Computed values

We ran GGA-PBEsol on Ge5SiC2 in P3m1, trigonal and found that its volume is 16.8 Å³ per atom.
Experimentally, SiC (R3m) has a volume of 10.35 Å³/atom (diffraction). We ran LDA on SiC in P-6m2, hexagonal and found that its volume is 12.9 Å³ per atom.
We ran PBE+D3(BJ) on Bi2Sb2Se3Te3 in Cm, monoclinic and found that its volume is 29.8 Å³ per atom.
In the lab, AgAsO3 (Pca21) shows a volume of 13.57 Å³/atom (diffraction). When AgAsO3 in R-3c, rhombohedral is calculated with r²SCAN, the volume is 15.0 Å³ per atom.
When BeCd2ZnSe4 in Pm is calculated with GGA-PBE, the volume is 24.8 Å³ per atom.
We ran GGA-PBEsol on intermetallic Zr6CoAl2 in P-62m, hexagonal and found that its volume is 19.5 Å³ per atom.
When LiScNCl in R3m, rhombohedral is calculated with PET-MAD-S 1.6 (machine-learned potential), the volume is 14.1 Å³ per atom.
Experimentally, TiAg (P4/mmm) has a volume of 17.17 Å³/atom (diffraction). When intermetallic TiAg in P4/nmm, tetragonal is calculated with r²SCAN, the volume is 17.1 Å³ per atom.
Measurements on NaCuO2 (C2/m) find a volume of 11.44 Å³/atom (diffraction). When NaCuO2 in C2/m is calculated with LDA, the volume is 10.8 Å³ per atom.
Measurements on RbLiF2 (C2/c) find a volume of 15.92 Å³/atom (diffraction). We ran GGA-PBEsol on the rubidium lithium fluoride RbLiF2 in C2/c, monoclinic and found that its volume is 15.5 Å³ per atom.
When Ag (Fm-3m) is measured, the volume is 17.05 Å³/atom (293 K, diffraction). When Ag in Cmcm is calculated with PET-MAD-S 1.6 (machine-learned potential), the volume is 17.5 Å³ per atom.
When Au2O3 (Fdd2) is measured, the volume is 12.95 Å³/atom (diffraction). When the gold oxide Au2O3 in Fdd2, orthorhombic is calculated with SevenNet-0+D3(BJ) (machine-learned potential), the volume is 13.5 Å³ per atom.
We ran LDA on intermetallic Fe3Cu in Pm-3m, cubic and found that its volume is 10.4 Å³ per atom.
When Nb2CN in Imm2, orthorhombic is calculated with PET-OMAD-S (machine-learned potential), the volume is 11.0 Å³ per atom.
Measurements on MnO2 (Pnma) find a volume of 9.87 Å³/atom (diffraction). We ran LDA on ramsdellite MnO2 (remark: not the ground state) and found that its volume is 9.4 Å³ per atom.
In experiments on CoFe (Pm-3m), the volume is 11.66 Å³/atom (diffraction). We ran EAM (force field) on CoFe in P-6m2 and found that its volume is 11.3 Å³ per atom.